* tetragonal Al₄AsSb₃ (#115): GGA-PBE (remark: without LO-TO splitting) maximum zone-center phonon frequency (no LO-TO splitting) 338 cm⁻¹
* rhombohedral Ru₄Ge₃C (#146): PET-OMat-S (machine-learned potential) (remark: without LO-TO splitting) maximum zone-center phonon frequency (no LO-TO splitting) 562 cm⁻¹
* Ge5SiN8 (F-43m): GGA-PBE (remark: without LO-TO splitting) maximum zone-center phonon frequency (no LO-TO splitting) 826 cm⁻¹
* tetragonal PbHfSr₂O₆ (#123): MACE-MPA-0 (machine-learned potential) (remark: without LO-TO splitting) maximum zone-center phonon frequency (no LO-TO splitting) 736 cm⁻¹
* monoclinic Al₂GaScN₄ (#6), ε_[010] = +1.5%, uniaxial: GGA-PBEsol (remark: without LO-TO splitting) maximum zone-center phonon frequency (no LO-TO splitting) 734 cm⁻¹
* trigonal Zn₆SeS₂Te₃ (#157): GGA-PBEsol (remark: without LO-TO splitting) maximum zone-center phonon frequency (no LO-TO splitting) 301 cm⁻¹
* elemental silicon-III, under 4.5 GPa: GGA-PBE (remark: without LO-TO splitting) maximum zone-center phonon frequency (no LO-TO splitting) 480 cm⁻¹ [experimental value: Si (diamond cubic, Fd-3m) at ambient pressure: highest zone-centre phonon = 520 cm⁻¹ (single crystal, micro-Raman)]
* orthorhombic TaAl₃O₇ (#65): MACE-MPA-0+D3(BJ) (machine-learned potential) (remark: without LO-TO splitting) maximum zone-center phonon frequency (no LO-TO splitting) 923 cm⁻¹
* tetragonal Pd₂LaAs₂ (#123): PET-OMat-S (machine-learned potential) (remark: without LO-TO splitting) maximum zone-center phonon frequency (no LO-TO splitting) 201 cm⁻¹
* tetragonal Pd₃Zr₂Ba₂O₈ (#139): PET-OMat-S (machine-learned potential) (remark: without LO-TO splitting) maximum zone-center phonon frequency (no LO-TO splitting) 640 cm⁻¹
* orthorhombic SnSiO₄ (#65): DFT-LDA (remark: without LO-TO splitting) maximum zone-center phonon frequency (no LO-TO splitting) 843 cm⁻¹
* hexagonal ZnMgO₂ (#187), ε_[0001] = +0.8%, uniaxial: revPBE+D3(BJ) (remark: without LO-TO splitting) maximum zone-center phonon frequency (no LO-TO splitting) 526 cm⁻¹
* trigonal Mo₂W (#164), +2.4% uniaxial deformation along [0001], cell otherwise fixed: GGA-PBEsol (remark: without LO-TO splitting) maximum zone-center phonon frequency (no LO-TO splitting) 233 cm⁻¹
* SnGe2Si2 (Cm): MACE-MPA-0 (machine-learned potential) (remark: without LO-TO splitting) maximum zone-center phonon frequency (no LO-TO splitting) 375 cm⁻¹
* rhombohedral WTi₄C₂N₃ (#160): PET-MAD-S 1.6 (machine-learned potential) (remark: without LO-TO splitting) maximum zone-center phonon frequency (no LO-TO splitting) 645 cm⁻¹
* wurtzite SiGe (P63mc), -3.6% uniaxial strain along [0001]: DFT-LDA (remark: doubtful; without LO-TO splitting) maximum zone-center phonon frequency (no LO-TO splitting) 431 cm⁻¹ [experimental value: Si0.5Ge0.5 (diamond-type random alloy, Fd-3m): highest zone-centre phonon = 490 cm⁻¹ (film, 300 K, Raman scattering)]